Calculations on a neutral Ga vacancy (site 1 of 2) in Ga4Al3As7 (C2) (28-atom cell) with HSE06 yield a computed max. energy gap near EF of 1.503 eV and a computed HOMO-LUMO gap of 0.000 eV. Calculations on a Si dopant on a P site (site 3 of 3) in ordered In0.6Al0.4P0.6Sb0.4 (Cm) (1/9 substitution) with PBEsol yield a substitution energy of 1.51 eV. With PBEsol, we obtain for alpha-Li2O a computed max. energy gap near EF of 4.880 eV and a computed HOMO-LUMO gap of 4.880 eV. Measurements on it find a band gap of 8.0 eV. With HSE06, we obtain for a Ge dopant on an Al site (site 2 of 2) in ordered In0.5Al0.5Sb (R3m) (1/8 substitution) a computed HOMO-LUMO gap of 0.000 eV. With HSE06, we obtain for Co2Si (Pnma) a DOS within ~0.4 eV of EF of 0.198 states/eV per atom, a spin polarization around the Fermi energy of 0.76 % and a largest single-site spin moment (m_max) of 1.829 μ_B. Calculations on InTaO4 (Cmmm) with r²SCAN+D3(BJ)-ATM yield an E_f of -2.60 eV atom⁻¹. With r2SCAN, we obtain for a (100)-oriented surface of Ti2Ge (P4/nmm) (11.0 Å thick layer) an electron work function of 3.85 eV. Calculations on Mn3Pd7 (C2/m) with PBEsol+DMFT (remark: not the ground state) yield a largest persistent d-electron local moment in the paramagnet of 4.038 μ_B and a maximum instantaneous local moment of a d shell of 4.124 μ_B.